Formula, Space group, Theory, Volume [Å³ per atom], measured
Fe2Li, Fd-3m, r2SCAN, 14, -
Nb2ZrC3, P-3m1, r2SCAN, 12, -
K3VO4, I-42m, r2SCAN+rVV10, 18, volume = 17.82 Å³/atom (diffraction)
Sc3Te2S2, R-3m, r2SCAN, 24, -